First-principles data

## monoclinic indium gallium aluminum antimonide In4GaAlSb6 (Pm)
PET-OMat-S (machine-learned potential) results
volume per atom: 34.3 Å³ per atom

## rhombohedral tin titanium oxide SnTiO2 (R-3m)
SevenNet-l3i5 (machine-learned potential) results
volume per atom: 17.0 Å³ per atom

## orthorhombic intermetallic Fe2Co3Pt (Cmmm), -1% biaxial strain in the (001) plane
PBE results
volume per atom: 12.2 Å³ per atom

## monoclinic Re1 S2 Se6 W3 (Pm), +1% biaxial strain in the (001) plane
PBE+D3(BJ) results
volume per atom: 19.3 Å³ per atom

## trigonal ordered In0.5Ga0.25Al0.25Sb (P3m1)
PET-MAD-S 1.6 (machine-learned potential) results
volume per atom: 32.1 Å³ per atom

## orthorhombic Bi1 Cu1 Se1 Te1 (Pmc2_1), +2% biaxial strain in the (100) plane
PBE results
volume per atom: 30.2 Å³ per atom

## CsCl-type RbCl
rSCAN results
volume per atom: 30.0 Å³ per atom
experiment: RbCl (Fm-3m): volume = 35.63 Å³/atom (diffraction)

## rhombohedral lithium copper oxide LiCu3O2 (R-3m)
SevenNet-l3i5 (machine-learned potential) results
volume per atom: 13.0 Å³ per atom

## Hf5Co4Ni (P4/mmm), +2% biaxial strain in the (001) plane
PBEsol results
volume per atom: 15.3 Å³ per atom

## orthorhombic ordered W0.25Mo0.75Se2 (Pmm2), +1.5% biaxial strain in the (010) plane
r²SCAN+rVV10 results
volume per atom: 21.2 Å³ per atom

## monoclinic ordered Ga0.25Al0.75N (Pm), +2% biaxial strain in the (010) plane
PBEsol results
volume per atom: 11.0 Å³ per atom

## trigonal copper gallium oxide CuGaO2 (P3m1), at 4 GPa
PBE results
volume per atom: 12.0 Å³ per atom
experiment: CuGaO2 (R-3m) at ambient pressure: volume = 11.32 Å³/atom (diffraction)